According to PBE, the Hg₂Cd₃SeTe₄ (100) surface [I4̄m2] (4.6 Å slab) has a mean nearest-neighbour distance of 2.741 Å, a slab thickness d between the centres of the outermost atoms of 3.041 Å and a min. internuclear distance of 2.600 Å.
In the lab, bulk SiC (2H, P63mc) shows a band gap of 3.33 eV (indirect). At the HSE06@PBE level, the 2H-silicon carbide (101̄0) surface (hydrogen-terminated film, 5.3 Å thick) shows a theoretical energy band gap of 4.46 eV.
According to PBE+U, FeMn₃Li₄As₄O₁₆ [Pm] (remark: not the ground state; doubtful: it includes the strain energy of another functional's geometry) has a mixing enthalpy with respect to Pnma LiMnAsO₄ and Pnma LiFeAsO₄ of 0.532 meV atom⁻¹.
At the LDA level, a neutral vacant Mg site in B4 magnesium sulfide (36-atom supercell) shows a net spin magnetisation per cell of 2.003 Bohr magnetons and a maximum atom-resolved spin moment of 0.227 Bohr magnetons.
At the TPSS level, a two-dimensional crystal of 3R-molybdenum diselenide (number of layers: 4) (remark: doubtful) shows an electron affinity χ of 4.21 eV.
At the PBEsol level, Heusler LiAg2In [Fm-3m] shows a D(E) averaged from about 0.4 eV below to about 0.4 eV above EF of 0.291 states/eV per atom.
Experiment gives Si0.5Ge0.5 (alloy, amorphous) an optical gap of 1.43 eV (film, hydrogenated a-Si,Ge:H, about 50 at.% Ge, magnetron sputtered, Tauc plot). At the rSCAN level, the SiGe (112̄0) surface [R3̄m] (hydrogen-terminated film, 7.9 Å thick) shows a theoretical energy band gap of 1.44 eV.
According to PBE+D3(BJ), MgSr₇ [P6̄m2] (remark: doubtful: it includes the strain energy of another functional's geometry) has an enthalpy of formation of 0.05 eV atom⁻¹.
Measurements on ZnMgO2 (alloy, P63mc) find a band gap of 4.5 eV (film). At the LDA level, the ZnMgO₂ (112̄0) surface [P3m1] (4.9 Å slab) shows a theoretical direct band gap of 2.120 eV.
According to PET-OMat-S+D3(BJ) (machine-learned potential), Ga2TeSe [P-3m1] has a K0 of 28 GPa.
At the r2SCAN level, the CdK₂SiSe₄ (100) surface [I4̄] (3.8 Å slab) (remark: doubtful: it includes the strain energy of another functional's geometry) shows a surface energy of 0.34 J m-2.
According to PBEsol, GaIn₂As₃ [Cc] has a mean interatomic distance between indium and its 4 nearest neighbouring atoms of 2.632 Å.
According to PBE, the (001) surface of ZrTiO4 [P2/c] (5.1 Å film) has an electron affinity χ of 3.02 eV.
At the MEAM (force field) level, Ni₃Co₃Fe₂ [Pmmm] shows a G_Hill of 88.15 GPa and a Young's modulus (Voigt–Reuss–Hill average) of 231.1 GPa.
According to PBE, Mo₂AlW₃N₆ [Cm] has a D(E) averaged from about 0.4 eV below to about 0.4 eV above EF of 0.322 states/eV per atom.
At the PW91 level, a film, in (001) orientation, of Al₁₂Ta (~8 Å thick, outermost Al replaced by Ti) shows a magnetic moment per atom of 0.22 μB/atom.